DFT results

Within r²SCAN+rVV10, Ag₃Ge₅P₆ [I-43m, cubic] is found to have a cell volume per atom of 19.6 A^3/atom. When it is measured, the volume is 19.64 Å³/atom (diffraction). IrReBaB₂ [I-4m2, tetragonal] was studied in r2SCAN, where its cell volume per atom equals 18.5 A^3/atom. HgSi₂O₅ [Pbcn, orthorhombic] was studied in r²SCAN0, where its cell volume per atom equals 14.6 A^3/atom. HgAg₃PO₄ [C2, monoclinic] was studied in HSEsol, where its cell volume per atom equals 14.6 A^3/atom. Ir3AlBi2 [P-62m] was studied in r2SCAN, where its cell volume per atom equals 20.5 A^3/atom. ZnIn3AsSe4 [R3m] was studied in r2SCAN, where its cell volume per atom equals 29.9 A^3/atom. Y3TaO7 [C2221] was studied in r2SCAN, where its cell volume per atom equals 13.3 A^3/atom. Experimentally, it has a volume of 13.17 Å³/atom (diffraction). Within r²SCAN+rVV10, Sc3HfN4 [Cmmm] is found to have a cell volume per atom of 11.3 A^3/atom. HfNbAs [Pnma] was studied in r2SCAN, where its cell volume per atom equals 17.9 A^3/atom. TaOI₃ (tantalum oxytriiodide) [P2₁/m, monoclinic] was studied in r²SCAN+rVV10, where its cell volume per atom equals 34.2 A^3/atom. Cu2TiTe3 [C2221] was studied in r²SCAN+rVV10, where its cell volume per atom equals 26.3 A^3/atom. In experiments on Cu2TiTe3 (C2/m), the volume is 22.98 Å³/atom (diffraction). Within r2SCAN, K₂SbAsS₄ [Pc, monoclinic] is found to have a cell volume per atom of 29.4 A^3/atom. Within r2SCAN, Zr₂CN [R-3m, rhombohedral] is found to have a cell volume per atom of 12.6 A^3/atom. MoHf₂O₆ [Pbcn, orthorhombic] was studied in r²SCAN+U, where its cell volume per atom equals 12.1 A^3/atom. Within r2SCAN, GaPtTa [F-43m, cubic] is found to have a cell volume per atom of 18.2 A^3/atom. β-tellurium dioxide [Pbca, orthorhombic] was studied in r2SCAN, where its cell volume per atom equals 16.1 A^3/atom. As measured, TeO2 (Pbca) has a volume of 15.36 Å³/atom (diffraction). Within r²SCANh, SnInLiGeN₄ [Pc, monoclinic] is found to have a cell volume per atom of 13.0 A^3/atom. ThAgPO [P4/nmm] was studied in r2SCAN, where its cell volume per atom equals 17.4 A^3/atom. Within r2SCAN, LiCuSi [P63/mmc] is found to have a cell volume per atom of 12.9 A^3/atom. PbSn7O16 [P2] was studied in r²SCAN+rVV10, where its cell volume per atom equals 12.0 A^3/atom. Within r2SCAN, RbB₂PO₆ [Pna2₁, orthorhombic] (nonmagnetic calculation) is found to have a cell volume per atom of 13.3 A^3/atom. Within r²SCAN+rVV10, BiSb₂As [P4mm, tetragonal] is found to have a cell volume per atom of 29.0 A^3/atom. Within HSE06, KGa5N5H [P3m1] is found to have a cell volume per atom of 12.2 A^3/atom. Ni₉Fe [P4/m, tetragonal] was studied in r2SCAN, where its cell volume per atom equals 10.6 A^3/atom. ZnCuSe₂ [R3m, rhombohedral] was studied in PBEsol, where its cell volume per atom equals 20.9 A^3/atom. Al₂Ge₂O₇ [C2/c, monoclinic] was studied in HSE06, where its cell volume per atom equals 11.5 A^3/atom. When it is measured, the volume is 11.39 Å³/atom (diffraction). W2ReC3 [P63/mmc] was studied in r2SCAN, where its cell volume per atom equals 10.3 A^3/atom. Zr₂HfMg₂ [I4/mmm, tetragonal] was studied in r2SCAN, where its cell volume per atom equals 22.6 A^3/atom. Ni₅GeO₈ [R-3m, rhombohedral] was studied in r²SCAN+U, where its cell volume per atom equals 10.0 A^3/atom. In₂Zn₃As₂Se₂S [Imm2, orthorhombic] was studied in r2SCAN, where its cell volume per atom equals 24.3 A^3/atom. Within r²SCAN+rVV10, HgAgAsF₆ [P312, trigonal] is found to have a cell volume per atom of 14.8 A^3/atom. Within r2SCAN, Ti₆AlN₄ [P6₃/mmc, hexagonal] is found to have a cell volume per atom of 11.5 A^3/atom.